According to rVV10, C2 Nb1 Si1 (space group R3m) has a density of states within about 0.2 eV of the Fermi level of 0.468 states/eV per atom and a mean Fermi velocity of 3.323 10⁵ m/s.

According to PET-OMat-S (machine-learned potential), NbWCr2N2 (space group P4/nmm) (P4/nmm order with 0% unlike pairs) has an energy relative to the P4/nmm order with 50% unlike pairs of 3.151 meV/atom.

According to RPBE, C1 Ca3 Te1 (space group Pm-3m) (-2.25% strain along [001], no Poisson relaxation) has a lowest optical phonon at the zone centre (negative if imaginary) of 66.74 cm⁻¹.

At the GGA-PBE level, rutile tungsten dioxide (space group P4<sub>2</sub>/mnm) (remark: doubtful: it includes the strain energy of another functional's geometry) shows a formation energy of -1.85 eV/atom. Measurements on WO2 (monoclinic, P21/c) find a formation enthalpy of -589.5 kJ/mol (298 K).

At the PBEsol+D3 level, Al1 As4 Ga1 In2 (space group R3m) shows a volume of 25.3 Å³/atom.

At the LAK level, Sc2InGa2N5 (space group R-3m) shows a computed band gap of 1.68 eV.

According to GGA-PBE, In1 Nd1 Sr2 (space group Fm-3m) has a density of states within about 0.2 eV of the Fermi level of 2.347 states/eV per atom, a mean Fermi velocity of 1.060 10⁵ m/s, a spin polarisation near the Fermi level of 71.11 % and a largest spin moment on one atom of 3.458 μB.

At the MACE-MPA-0 (machine-learned potential) level, Ge4 Si1 Sn1 (space group P3m1) shows a formation energy of 0.06 eV/atom.

At the LDA level, Co1 Hf2 Pt1 Si4 (space group Pm) (+4.5% (001) biaxial strain, out-of-plane dimension fixed) shows a density of states within about 0.2 eV of the Fermi level of 0.463 states/eV per atom, an energy relative to the unstrained cell of 56.12 meV/atom and a mean in-plane stress, positive in tension of 12.07 GPa.

According to r²SCAN, Hf1 S4 Sn1 (space group Imma) (remark: without LO-TO splitting) has a highest zone-center phonon of 336 cm-1.

At the HSE level, Ni1 Pt2 (space group Fm-3m) shows a largest spin moment on one atom of 1.421 μB.

At the GGA-PBE level, ZnBi2O6 (space group Pmn21) (+2.4% uniaxial strain along [010]) shows a longest distance from Bi to its first shell of neighbours of 2.230 Å and a mean transverse strain of -0.487 %.

At the PW91 level, a sheet of SnZnSSe (+2% uniaxial strain in its plane, at right angles to a shortest lattice vector, other dimensions held) (remark: doubtful) shows an electron affinity of 4.69 eV.

At the MS2 level, chromium nitride (space group I4/mmm) shows a volume of 8.9 Å³/atom. Experiment gives CrN (Fm-3m) a volume of 8.92 Å³/atom (diffraction).

According to r²SCAN, grattarolaite (Fe<sub>3</sub>PO<sub>7</sub>) (space group R3m) ((0001) in-plane biaxial strain of -2.25%) (remark: not the ground state) has a lowest optical phonon at the zone centre (negative if imaginary) of -34.63 cm⁻¹.

At the r²SCAN level, Al1 Eu2 Hg1 (space group Fm-3m) shows a mean Fermi velocity of 2.279 10⁵ m/s and a largest spin moment on one atom of 6.502 μB.